the Hf-Mn-Sn compound HfMn₆Sn₆ in No. 191 (ε_biax = -1.5% in the (0001) plane) was studied in PBE, where its lattice parameter a equals 5.313 Å, its c lattice constant equals 9.017 Å, its crystal density equals 9.194 g cm⁻³, its average nearest-neighbor distance equals 2.716 Å, its shortest Mn nearest-neighbour distance equals 2.656 Å and its longest Mn bond length in the first coordination shell equals 2.754 Å. Measurements on unstrained HfMn6Sn6 (P6/mmm) find a = 5.449, c = 8.977 Å (300 K, neutron powder diffraction).

Within r2SCAN, Sn₂CSi in No. 115 is found to have an average volume per atom of 21.3 Å³/atom.

A 2D slab of SnSb₂Te₄ was studied in r2SCAN, where its valence band maximum below the vacuum level equals 5.03 eV.

Within PBE, cubic barium titanium oxide is found to have an energy relative to the C2221 phase of 12.34 meV per atom.